## wolframite nickel tungstate, (001) surface plane, 4.9 Å film
DFT-HSE06 results
net moment: 0.33 μB per atom

## FeCo<sub>2</sub>, film, in (0001) orientation,, about 12 Å thick ({111} on the underlying cubic axes), with Ir for the outermost Co
DFT-PBEsol results
net moment: 1.21 μB per atom

## FeCo2Pt [Pmmm], (110) surface, 6.3 Å film
DFT-PBE results
net moment: 1.70 μB per atom

## tetrataenite (NiFe)
DFT-r2SCAN results
net moment: 1.74 μB per atom
lab value: Fe0.5Ni0.5 (alloy, Fm-3m): saturation moment per atom = 1.69 μB (experimental value quoted from Swartzendruber et al.)

## L12 MnPt3 [Pm-3m], (111) surface, 4.5 Å film
r2SCAN+rVV10 results
net moment: 1.27 μB per atom

## Ba<sub>2</sub>FeNiF<sub>8</sub> [Cm]
DFT-PBE results
net moment: 0.50 μB per atom

## Zn<sub>2</sub>CoGaN [P4/mmm]
DFT-PBE results
net moment: 0.09 μB per atom

## zircon gadolinium vanadate, (110) surface plane, 7.7 Å film
LAK results
net moment: 1.17 μB per atom

## Fe<sub>3</sub>Co [Cmmm], (010) surface plane, 8.1 Å film
DFT-PBEsol results
net moment: 2.41 μB per atom

## manganese bismuth [P6<sub>3</sub>/mmc], (10-10) surface plane, 7.3 Å film
DFT-PBEsol results
net moment: 1.79 μB per atom

## FeNiF4 [Cmmm], (010) surface, 13.4 Å film
DFT-PBEsol results
net moment: 1.00 μB per atom

## NiCr2Te4 [C2/m], (001) surface, 17.9 Å film
DFT-r2SCAN results
net moment: 1.04 μB per atom

## titanium aluminide, film, in (110) orientation,, about 10 Å thick ({100} on the underlying cubic axes), with Co for the outermost Al
DFT-PBE results
net moment: 0.28 μB per atom

## MnCu<sub>5</sub> [P2/m], (001) surface plane, 12.7 Å film
DFT-PBE results
net moment: 0.62 μB per atom

## full-Heusler VCo<sub>2</sub>Sn, (110) surface plane, 4.3 Å film
DFT-PBEsol results
net moment: 0.06 μB per atom

## dicobalt silicide [Pnma], (100) surface plane, 7.2 Å film
DFT-r2SCAN results
net moment: 0.74 μB per atom

## MnCuCdAl [P4mm], (110) surface, 4.0 Å film
DFT (LDA) results
net moment: 0.87 μB per atom

## ZnNi<sub>3</sub>O<sub>4</sub> [Pm-3m]
DFT-HSE06 results
remark: not the ground state
net moment: 0.75 μB per atom

## CoH [Fm-3m]
AM05 results
net moment: 0.60 μB per atom

## ruthenium, film, in (0001) orientation,, about 13 Å thick, with Fe for the outermost Ru
LDA (VWN) results
net moment: 0.78 μB per atom

## copper chromium disulfide [R3m], (11-20) surface plane, 5.3 Å film
DFT-PBE results
net moment: 0.75 μB per atom

## L12 Fe<sub>3</sub>Pd [Pm-3m], (111) surface plane, 8.5 Å film
vdW-DF results
net moment: 2.14 μB per atom

## TaNbMo<sub>2</sub>Ir<sub>4</sub>Si<sub>4</sub> [Pm]
DFT-PBE results
net moment: 0.09 μB per atom

## ThCo<sub>2</sub>As<sub>2</sub> [P4/nmm]
DFT-PBEsol results
net moment: 0.12 μB per atom

## MgVF<sub>5</sub> [C2/c]
DFT-HSE06 results
net moment: 0.29 μB per atom

## TiMo<sub>2</sub>IrO<sub>8</sub> [P2/m]
TPSS results
net moment: 0.25 μB per atom

## tolbachite (copper(II) chloride), two-dimensional crystal, 2 layers
PBE+D4 results
net moment: 0.33 μB per atom

## L21 FeCo<sub>2</sub>Si
DFT-r2SCAN results
net moment: 1.49 μB per atom
lab value: saturation moment per atom = 1.492 μB (L2_1 Heusler, 5 K, SQUID magnetometry)

## TiCrN<sub>2</sub> [P-6]
DFT-PBEsol results
net moment: 0.05 μB per atom

## ilmenite nickel titanate, (0001) surface plane, 9.2 Å film
DFT-r2SCAN results
net moment: 0.40 μB per atom

## molysite (ferric chloride), two-dimensional crystal, 1 layer
rVV10 results
remark: not the ground state
net moment: 1.25 μB per atom

## CoCu<sub>3</sub> [Pmmm], (110) surface plane, 8.1 Å film
BLYP results
net moment: 0.39 μB per atom